Simulation summary

Crystal & Space group & System & Theory & Remark & Result & expt. \\
\hline
ordered In$_{0.25}$Ga$_{0.25}$Al$_{0.5}$P & Cm & (010) facet, d$_{slab}$ = 3.9 Å & HSE06@PBE & - & electron affinity χ 3.48 eV & - \\
LiCdPtSn & F$\bar{4}$3m & (110) facet, d$_{slab}$ = 4.6 Å & r2SCAN meta-GGA & doubtful & electronic density of states near the Fermi level (within about 0.2 eV) 0.391 states/eV per atom & - \\
Na$_{3}$Ag$_{2}$Cl$_{5}$ & Immm & - & DFT (PBEsol) & - & electron band mass 0.35 m_0 & - \\
NbW2CrP2 & P4mm & (110) surface, 6.8 Å film & r2SCAN meta-GGA & doubtful: it includes the strain energy of another functional's geometry & surface energy per unit area 1.71 J/m2 & - \\
ordered Sn$_{0.25}$Ge$_{0.625}$Si$_{0.125}$ & P3m1 & boron on the silicon site, substituted fraction x = 1/4 & DFT (PBEsol) & - & theoretical E$_{gap}$ (HOMO-LUMO) 0.000 eV & - \\
ordered Cd$_{0.2}$Zn$_{0.8}$Se & R3m & - & Stillinger-Weber (force field) & - & atomic volume 23.7 Å3/atom & - \\
InGaN2 & P3m1 & (11-20) surface, 5.0 Å film & HSE06@PBE & - & theoretical E$_{g}$ (direct) 1.665 eV & In0.5Ga0.5N (alloy, wurtzite, P63mc): band gap = 1.75 eV (film, 295 K, optical absorption) \\
Ge3C & P3m1 & (11-20) surface, 7.1 Å film & DFT-LDA & - & mean nearest-neighbour distance 2.062 angstrom; slab thickness between the outermost nuclei 6.813 angstrom; smallest interatomic separation 1.892 angstrom & - \\
BiTeI (bismuth telluride iodide) & P6$_{3}$mc & 2D sheet, 1 monolayer & r2SCAN+D3(BJ) & - & mean nearest-neighbour distance 3.118 angstrom; thickness d from the bottommost to the topmost atom 3.785 angstrom; a 4.365 angstrom & - \\
Hf$_{2}$Ti$_{2}$NbN$_{5}$ & Imm2 & (010) facet, d$_{slab}$ = 8.8 Å & r2SCAN meta-GGA & doubtful: it includes the strain energy of another functional's geometry & surface energy per unit area 1.47 J/m2 & - \\
6H-zinc sulphide & P6$_{3}$mc & neutral vacancy on the zinc sublattice (site 3 of 3), supercell of 36 atoms & revPBE+D3 & - & theoretical maximum gap around the Fermi energy 2.398 eV; theoretical E$_{gap}$ (HOMO-LUMO) 0.000 eV & undoped ZnS (6H, P63mc): band gap = 3.84 eV \\
infinite-layer CaCuO$_{2}$ & - & neutral vacancy on the copper sublattice, supercell of 32 atoms & DFT (PBEsol) & - & electronic density of states near the Fermi level (within about 0.4 eV) 0.214 states/eV per atom & - \\
ordered Hg$_{0.5}$Zn$_{0.5}$Se & P3m1 & (11$\bar{2}$0) facet, d$_{slab}$ = 8.3 Å & PBE+D3(BJ) & - & VBM depth below vacuum 5.62 eV & - \\
ordered Mg$_{0.6}$Zn$_{0.4}$O & Immm & (010) facet, d$_{slab}$ = 8.5 Å & DFT-LDA & doubtful: the cell isn't fully relaxed & electron affinity χ 2.88 eV & - \\
ordered MgSe$_{0.5}$S$_{0.5}$ & P4/mmm & - & DFT (PBEsol) & - & mixing energy relative to MgS and MgSe in the Fm$\bar{3}$m structure 23.63 meV per atom & - \\
HfSnO$_{4}$ & P2$_{1}$/c & - & PBE0@PBE & - & theoretical E$_{g}$ (direct) 5.144 eV & - \\
Pb$_{3}$Sn$_{2}$Se$_{2}$Te$_{3}$ & Imm2 & (010) facet, d$_{slab}$ = 9.4 Å & DFT (PBEsol) & - & surface energy per unit area 0.25 J/m2 & - \\
AlBN$_{2}$ & Cm & (010) facet, d$_{slab}$ = 4.1 Å & DFT (PBEsol) & - & mean nearest-neighbour distance 1.566 angstrom; slab thickness between the outermost nuclei 2.876 angstrom; smallest interatomic separation 1.443 angstrom & - \\
B2 ruthenium aluminide & Pm$\bar{3}$m & (110) facet, d$_{slab}$ = 6.3 Å & DFT (PBEsol) & - & electronic density of states near the Fermi level (within about 0.2 eV) 0.926 states/eV per atom & - \\
corundum-type In2O3 & R-3c & Sn substituting for In, 12.5% Sn & DFT (PBEsol) & - & a 5.532 angstrom; c 14.56 angstrom; mean dopant–neighbour distance over the 6 closest atoms 2.126 angstrom; atomic volume change ΔΩ/Ω$_{0}$ 1.180 % & - \\
ordered SnS$_{1.5}$Se$_{0.5}$ & Pm & 2D sheet, 3L & PBE+D3(BJ) & - & cleavage energy E$_{cl}$ 0.33 J/m2 & - \\
Li4AgF5 & R-3m & Cd substituting for Ag, 1 in 4 & DFT (PBE) & - & a 2.939 angstrom; c 38.88 angstrom; mean dopant–neighbour distance over the 6 closest atoms 2.486 angstrom; atomic volume change ΔΩ/Ω$_{0}$ 1.047 % & - \\
GeSb (germanium antimonide) & Fm$\bar{3}$m & (001) facet, d$_{slab}$ = 14.3 Å & DFT (PBEsol) & - & electronic density of states near the Fermi level (within about 0.2 eV) 0.456 states/eV per atom & - \\
MgCd2Te3 & P3m1 & (11-20) surface, 4.7 Å film & RPBE & - & VBM depth below vacuum 5.48 eV & - \\
ordered CoGe$_{0.5}$Si$_{0.5}$ & P2$_{1}$ & (001) facet, d$_{slab}$ = 9.0 Å & DFT (PBEsol) & - & surface energy per unit area 2.23 J/m2 & - \\
WSnSe$_{4}$ & P$\bar{6}$m2 & niobium on the tungsten site, substituted fraction x = 1/4 & rev-vdW-DF2 & - & electronic density of states near the Fermi level (within about 0.4 eV) 0.371 states/eV per atom & - \\
CsRbMnHgF$_{6}$ & F$\bar{4}$3m & - & DFT (PBEsol) & - & theoretical electronic band gap 1.30 eV & - \\
CaAl$_{2}$Si$_{2}$ & P$\bar{3}$m1 & neutral aluminum on the calcium site, biaxially strained by +1% in the (0001) plane, supercell of 30 atoms, pure-element chemical potentials & DFT (PBE) & - & ΔE$_{f}$ 2.82 eV & - \\
PtNi$_{3}$Si$_{4}$ & R3 & germanium on the silicon site (next to 6 Ni, 1 Pt and 6 Si), x_Ge = 6.25% & DFT-LDA & - & electronic density of states near the Fermi level (within about 0.4 eV) 0.377 states/eV per atom & - \\
CoFe & Pm$\bar{3}$m & - & DFT (PBEsol) & - & a 2.797 angstrom & a = 2.85 Å (B2, 298 K) \\
TaN (tantalum mononitride) & - & (11$\bar{2}$0)-oriented film, approx. thickness 7 Å, V instead of the outermost Ta & DFT-LDA & - & mean nearest-neighbour distance 2.061 angstrom; thickness d from the bottommost to the topmost atom 5.354 angstrom; substituent–host NN distance in the slab 1.933 angstrom & - \\
Y2Al3SnSi & Cm & - & DFT (PBEsol) & without LO-TO splitting & highest optical phonon frequency at Γ 328 1/cm & - \\